Simulation summary

| Crystal | Symmetry | Case | Theory | Remark | Result | experiment |
|---|---|---|---|---|---|---|
| NaBaAgSnS$_{4}$ | I$\bar{4}$ | - | r²SCAN | - | mean clamped-ion dielectric constant 5.074; zero-frequency electronic refractive index (directional average) 2.252 | - |
| Li$_{6}$PN | P$\bar{3}$m1 | 2 + 2 superlattice | AK13 | - | mean clamped-ion dielectric constant 5.556; zero-frequency electronic refractive index (directional average) 2.357 | - |
| CaMgS2 | Cmcm | - | LDA | - | mean clamped-ion dielectric constant 5.109; zero-frequency electronic refractive index (directional average) 2.260 | - |
| GaAsS3Se | P1 | - | r²SCAN | - | mean clamped-ion dielectric constant 5.763; zero-frequency electronic refractive index (directional average) 2.401 | - |
| LiZrPtIn | F$\bar{4}$3m | - | HLE16 | doubtful | mean clamped-ion dielectric constant 24.08; zero-frequency electronic refractive index (directional average) 4.907 | - |
| rubidium hafnium chloride | R$\bar{3}$ | - | SG4 | - | mean clamped-ion dielectric constant 2.951; zero-frequency electronic refractive index (directional average) 1.718; signed birefringence (n$_{ε}$ − n$_{ω}$) 0.000 | - |
| ordered Mg$_{0.5}$Zn$_{0.5}$BeSe$_{2}$ | P$\bar{4}$2m | - | r²SCAN | - | mean clamped-ion dielectric constant 5.441; zero-frequency electronic refractive index (directional average) 2.333; signed birefringence (n$_{ε}$ − n$_{ω}$) 0.024 | - |
| perovskite potassium tantalum oxide | - | -1.2% uniaxial strain along [001] | LDA | - | mean clamped-ion dielectric constant 5.486; zero-frequency electronic refractive index (directional average) 2.342; signed birefringence (n$_{ε}$ − n$_{ω}$) -0.009 | unstrained KTaO3 (Pm-3m): electronic permittivity = 4.3 (single crystal, infrared reflectivity), refractive index = 2.2425 (at 589 nm) |
| Li$_{2}$CdSiSe$_{2}$STe | Cm | - | r²SCAN | - | mean clamped-ion dielectric constant 5.410; zero-frequency electronic refractive index (directional average) 2.326 | - |
| Co2P2SeS | P21 | - | GGA-PBEsol | - | mean clamped-ion dielectric constant 22.26; zero-frequency electronic refractive index (directional average) 4.718 | - |
| Ca$_{2}$ThTe$_{2}$S$_{2}$ | Cmmm | - | r2SCAN+D3(BJ)-ATM | doubtful | mean clamped-ion dielectric constant 6.319; zero-frequency electronic refractive index (directional average) 2.514 | - |
| ordered In$_{0.25}$Al$_{0.75}$P$_{0.5}$As$_{0.5}$ | R3m | at 6 GPa | SOGGA | - | mean clamped-ion dielectric constant 9.411; zero-frequency electronic refractive index (directional average) 3.068; signed birefringence (n$_{ε}$ − n$_{ω}$) 0.027 | - |
| Ca$_{2}$WS$_{5}$ | C2 | - | GGA-PBEsol | doubtful | mean clamped-ion dielectric constant 7.295; zero-frequency electronic refractive index (directional average) 2.701 | - |
| K$_{3}$Au$_{3}$P$_{2}$ | R$\bar{3}$m | - | GAM | - | mean clamped-ion dielectric constant 6.984; zero-frequency electronic refractive index (directional average) 2.643 | - |
| ordered ZrRhAs$_{0.5}$P$_{0.5}$ | P$\bar{4}$m2 | - | HLE16 | doubtful | mean clamped-ion dielectric constant 16.74; zero-frequency electronic refractive index (directional average) 4.092 | - |
| HfZr2GeO8 | Cmm2 | - | GAM | - | mean clamped-ion dielectric constant 4.824; zero-frequency electronic refractive index (directional average) 2.196 | - |